Crystal  Symmetry  Case  Functional  Remark  Volume [Å³/atom]  expt.
CuZn6  No. 225  -  AM05  -  14.6  -
HfZrMoRh  P4mm  -  DFT (PBEsol)  -  17.4  -
γ-Si3N4  Fd-3m  -  PET-OMat-S (machine-learned potential)  -  8.4  Si3N4 (P63/m): volume 10.39 Å³/atom (200 K, diffraction)
Cr2InB2  No. 65  +1.5% uniaxial strain along [010]  DFT (PBEsol)  -  10.6  -
MgPt2Si2  No. 12  -  hybrid DFT (HSE06)  -  16.4  -
GaAl4As2P3  No. 119  -  DFT (PBEsol)  -  21.4  -
Mg2Cd2Se3S  No. 1  -  DFT (PBEsol)  doubtful: two programs disagree under PBEsol  24.7  -
YAlN2  No. 12  -  DFT (r2SCAN)  -  14.0  -
BaPbTe2  R-3m  -  PET-MAD-S 1.6 (machine-learned potential)  -  39.0  -
Sr2HfPtO6  No. 12  -  MACE-MPA-0 (machine-learned potential)  -  13.3  -
A15 Nb3Si  No. 223  +1% uniaxial strain along [110]  hybrid DFT (HSE06)  doubtful: the cells may differ in a second way, such as a distortion that only some of them made, so their differences needn't come from the stated change  16.5  unstrained Nb3Si (Pm-3m): volume 18.79 Å³/atom (diffraction)
HfPt5Al  No. 123  -  DFT (PBEsol)  -  15.9  -